Simulation summary

We ran MACE-MPA-0+D3(BJ) (machine-learned potential) on C4H6N4O4 (R-3) (at 4 GPa) (remark: without LO-TO splitting) and found that its highest optical phonon frequency at Γ is 3401 1/cm.
We ran DFT-r2SCAN on Pb6SSe4Te (P3m1) (+2.4% biaxial strain in the (0001) plane) and found that its strain energy is 7.485 meV atom⁻¹ and its half-trace of the in-plane stress tensor (compression negative) is 1.661 GPa.
When Pt5Ag3 (Amm2) (+1% biaxial strain in the (001) plane) is calculated with EAM (force field), the strain energy is 2.614 meV atom⁻¹ and the half-trace of the in-plane stress tensor (compression negative) is 2.757 GPa.
When Co4CuAl3 (P4mm) is calculated with PET-OMat-S (machine-learned potential), the ΔEf is -0.18 eV/atom.
We ran DFT-PBEsol on SrRhHgGa2 (P4/mmm) and found that its electronic DOS in a window of about ±0.2 eV centered on the Fermi energy is 0.548 states/eV per atom, its Hill shear modulus is 20.72 GPa, its VRH-averaged elastic modulus E is 56.83 GPa, its C11 is 199.0 GPa, its C12 is 18.51 GPa and its C13 is 11.15 GPa.
We ran rev-vdW-DF2 on SnBr2I2 (C2/c) (at 1 GPa) (remark: doubtful) and found that its effective mass of electrons is 0.53 m_e.
When CsNaMnH6 (F-43m) is calculated with DFT (LDA), the max. atomic spin moment ms is 2.994 Bohr magnetons.
We ran HSE06+D3(BJ) on perfluoronaphthalene (C10F8) (+1.6% uniaxial strain along [010]) and found that its theoretical bandgap energy is 4.09 eV.
When Ba3SiBr2 (Immm) is calculated with DFT-HSE06, the theoretical bandgap energy is 0.35 eV.
We ran GAM on ordered Hg0.8Mg0.2Se0.4Te0.6 (R3m) and found that its volume per atom is 35.7 A^3/atom.
When TaVO5 (Pmc21) is calculated with DFT-r2SCAN, the ΔEf is -2.70 eV/atom.
When Nb3Si2 (P4/mbm) (-1.6% biaxial strain in the (100) plane) is calculated with DFT-PBEsol, the electronic DOS in a window of about ±0.2 eV centered on the Fermi energy is 0.683 states/eV per atom, the strain energy is 9.580 meV atom⁻¹ and the half-trace of the in-plane stress tensor (compression negative) is -6.060 GPa.
When C10H10Cl2CdN6O2 (P-1) is calculated with rVV10 (remark: doubtful: the cell isn't fully relaxed), the volume per atom is 10.7 A^3/atom.
When ordered Ba0.25Ca0.75S (P4/mmm) is calculated with SevenNet-l3i5 (machine-learned potential), the volume per atom is 26.4 A^3/atom.
When ordered TlGaSe1.75Te0.25 (P3m1) is calculated with r2SCAN+D3(BJ), the mass per unit volume is 6.544 g/cm^3, the average nearest-neighbor distance is 2.600 Å, the lattice parameter a is 3.969 Å and the avg. NN distance at the Tl site (4 neighbors) is 2.670 Å.
We ran MGGAC on 2H-ZnSe (-0.75% uniaxial strain along [1-100]) and found that its theoretical Eg^dir is 2.674 eV. In experiments on unstrained ZnSe (wurtzite, P63mc), the band gap is 2.83 eV.
When Sc6CrIr5 (Immm) (at 3 GPa) is calculated with DFT-PBEsol, the electronic DOS in a window of about ±0.4 eV centered on the Fermi energy is 0.514 states/eV per atom, the spin polarisation near the Fermi level is -35.12 % and the max. atomic spin moment ms is 2.823 Bohr magnetons.
We ran DFT-HSE06 on CoOF (P41212) (spins up-up-down-down) and found that its max. atomic spin moment ms is 1.758 Bohr magnetons and its energy relative to the state initialized with parallel spins is -18.93 meV per Co atom.
When Cu3Ag2Sn (Amm2) (+2.4% uniaxial strain along [100]) is calculated with PET-OMat-S (machine-learned potential), the volume per atom is 15.8 A^3/atom.
When In4SiO8 (C2/m) (at 4 GPa) is calculated with WC, the theoretical bandgap energy is 0.94 eV.
We ran DFT-HSE06 on Pb3MnBi2O9 (P-3m1) (on the lattice of Ba3MnBi2O9) and found that its electronic DOS in a window of about ±0.4 eV centered on the Fermi energy is 0.074 states/eV per atom, its spin polarisation near the Fermi level is 8.87 % and its max. atomic spin moment ms is 3.156 Bohr magnetons.
We ran PET-OMat-S (machine-learned potential) on ScTi4Tl5 (P4/mmm) and found that its incompressibility is 79 GPa.
We ran PET-OMat-S (machine-learned potential) on Mn3SiTe4 (I-42m) (remark: not the ground state) and found that its C44 is 13.24 GPa, its Voigt-Reuss-Hill Poisson ratio ν_VRH is 0.320, its polycrystalline P-wave velocity is 3.262 km/s, its S-wave velocity of the polycrystalline material is 1.678 km/s and its Debye temperature derived from elastic moduli is 176.6 K.
When Mg2Y3Sn (P-3m1) (on the lattice of Mg2Y3Al) is calculated with DFT (LDA), the theoretical bandgap energy is 0.00 eV.
We ran DFT-r2SCAN on Cu7Cd (Fm-3m) (on the lattice of Cu7In) and found that its average nearest-neighbor distance is 2.618 Å and its avg. NN distance at the Cd site (12 neighbors) is 2.618 Å.
We ran HSE06+D3 on Kr (Fm-3m) and found that its Voigt-Reuss-Hill Poisson ratio ν_VRH is 0.272.
We ran DFT-r2SCAN on Y3PdZn2 (P4/mmm) and found that its lattice parameter a is 3.547 Å, its length of lattice vector c is 10.58 Å, its mass per unit volume is 6.286 g/cm^3 and its average nearest-neighbor distance is 3.050 Å.
We ran DFT-PBEsol on K2NiF4-type Sr2SnO4 (I4/mmm) and found that its theoretical Eg^dir is 3.187 eV. In the lab, Sr2SnO4 (Cmce) shows an optical gap of 4.6 eV (roughly, at an unstated temperature, by optical absorption).
We ran r2SCAN+D3(BJ) on C10H6Br2CuI4N2 (P-1) and found that its max. atomic spin moment ms is 0.537 Bohr magnetons.
We ran DFT (LDA) on ScSi2 (Cmcm) (+4.5% shear strain between [010] and [100]) and found that its electronic DOS in a window of about ±0.2 eV centered on the Fermi energy is 0.371 states/eV per atom, its strain energy is 8.898 meV atom⁻¹ and its shear component of the stress tensor is 3.987 GPa.
When Na2LiAg3C6 (R32) is calculated with DFT-r2SCAN, the volume per atom is 19.6 A^3/atom.
When FePb4S2Te3 (I4mm) is calculated with PET-OMat-S (machine-learned potential), the volume per atom is 30.3 A^3/atom.